First-principles data

Na2La2Ti3O10 (I4/mmm) / r2SCAN meta-GGA / volume 12.4 Å³/atom; vs experiment: volume = 12.36 Å³/atom (diffraction)
CdLi2Mg (Fm-3m) / r2SCAN meta-GGA / volume 18.5 Å³/atom